Simulation summary

compound  symmetry  method  V/N [Å³ per atom]  expt.
Al4GaNPAs3  Cm  GFN1-xTB (tight binding)  20  -
MgI2  P63mc  r²SCAN+D4  35  MgI2 (P-3m1): volume 34.18 Å³/atom (150 K, diffraction)
MgO  P42/mnm  r²SCAN  12  MgO (Fm-3m): volume 9.34 Å³/atom (300 K, diffraction)
CsCdP  P63/mmc  GGA-PBEsol  32  -
CuAuSn  I4/mmm  MACE-MPA-0 (machine-learned potential)  19  -
PdAgZn  I4mm  r²SCAN+rVV10  15  -
GeNi3Si2  P4mm  MACE-MPA-0 (machine-learned potential)  13  -
Mg3STe2  P-3m1  LDA+SOC  22  -